We ran DFT-HSE06 on Sr3Co2O6 (R-3c) (remark: the magnetic order is undecided) and found that its largest atomic magnetic moment is 3.03 μ_B, its μ_0M is 0.00 T and its E(lowest non-FM order) − E(FM) is 0.0 meV per magnetic atom. Measurements on it find a saturation moment per atom of 0.4091 μB (powder, in a saturating field, SQUID magnetometry).
We ran r2SCAN+rVV10 on Sr2PdGa intermetallic (No. 160) and found that its net spin moment is 0.00 μB/atom.
We ran DFT-HSE06 on Bi2Ge2Se5 (No. 164) and found that its theoretical direct gap E_g^dir is 0.62 eV and its bandgap calculated with spin–orbit coupling (SOC) is 0.16 eV.
When Sr4LaO10B3 (No. 8) is calculated with DFT-r2SCAN, the volume is 14.6 Å³/atom.
When the (001) surface of RbYMnWO6 (P21) is calculated with r2SCAN+U, the γ_surf is 0.43 J m⁻².
When the (101) surface of Co3Al2B2 (Cmmm) is calculated with DFT-r2SCAN, the vacuum work function is 4.94 eV.
When the C22F14(112) surface (No. 12) is calculated with r2SCAN+rVV10, the γ_surf is 0.11 J m⁻².
We ran DFT-r2SCAN on hafnium ruthenium antimonide (Hf6RuSb2) (No. 189) and found that its net spin moment is 0.00 μB/atom.